Q: What does WC give for a two-dimensional (2D) nanosheet of WTe₂?
A: The ionization potential (IP) is 4.8 eV.

Task: estimate the HSE result for a two-dimensional (2D) nanosheet of PtSe₂ (bilayer, parallel stacking, Se above subsurface Se).
Answer: calculated E_gap 0.6 eV

Q: What does GGA-PBEsol give for Li₂AgSb in #216?
A: The atomic volume is 18 Å^3/atom.
When it is measured, the volume is 17.83 Å³/atom (diffraction).

Q: What does r²SCAN give for Bi₂Zn in #139?
A: The length of lattice vector a is 3.660 Å, the c-axis length is 12.47 Å, the density is 9.606 g/cm^3, the average nearest-neighbor distance is 3.024 Å and the mean Bi–neighbor distance (4 nearest neighbors) is 3.024 Å.

Q: What does PET-MAD-S 1.6 (machine-learned potential) give for Ge₂NbSiC₂Sn₂ in #156 ((1+1) SL)?
A: The elastic modulus C44 is 31.72 GPa.

Task: estimate the PET-OMat-S (machine-learned potential) result for Ni₆FePt in #225 ((1+1) SL).
Answer: atomic volume 12 Å^3/atom

Task: estimate the PET-OMAD-S (machine-learned potential) result for InAlAsBi in #25.
Answer: atomic volume 30 Å^3/atom

Task: estimate the HSE06+D3(BJ) result for a two-dimensional (2D) nanosheet of BiSbSe₃ (180°-twisted bilayer, Se-on-Sb stacking).
Answer: calculated E_gap 0.7 eV

Task: estimate the HSE06@PBE result for a two-dimensional (2D) nanosheet of In₂SeS (bilayer, 0° twist, Se at the hollow site).
Answer: calculated E_gap 1.8 eV

Q: What does GGA-PBE give for a two-dimensional (2D) nanosheet of GeBi₂Te₄ (two monolayers stacked with a 180° twist, tellurium above deeper-lying tellurium) (remark: doubtful)?
A: The electron affinity (EA) is 3.9 eV.

Task: estimate the LDA+U result for a two-dimensional (2D) nanosheet of CoO₂ (parallel bilayer, O-on-Co stacking).
Answer: ionization potential (IP) 8.6 eV

Task: estimate the GGA-PBEsol result for ZnCdC2O6 in R-3 (1 + 1 superlattice).
Answer: atomic volume 10 Å^3/atom

Q: What does vdW-DF-cx give for YAgMg in P63/mmc?
A: The density of states within about 0.4 eV of the Fermi energy is 0.798 states/eV per atom.

Task: estimate the r2SCAN+D4 result for a sheet of InGaTe2 (two layers, turned 180°, Te over Te) (remark: doubtful).
Answer: ionization potential (IP) 5.3 eV

Task: estimate the LDA result for rock-salt AlAs.
Answer: calculated E_gap 0.0 eV
Experiment gives AlAs (F-43m) a band gap of 2.16 eV.

Q: What does PET-OMAD-S (machine-learned potential) give for HgPbMg₂Se₄ in #156 ((3+3) SL)?
A: The atomic volume is 30 Å^3/atom.